Compound; Symmetry; Functional; Lattice parameter along the a axis [Å]; b [Å]; Cell length c [Å]; Density ρ [g cm⁻³]; avg. NN distance r_NN [Å]; Minimum first-shell coordination distance d_min of O [Å]; measured
Bi₂GeO₅; Cmc2₁, orthorhombic; DFT-r2SCAN; 15.73; 5.521; 5.399; 8.081; 1.962; 1.734; a = 15.667, b = 5.493, c = 5.376 Å (diffraction, on the paper's own axes)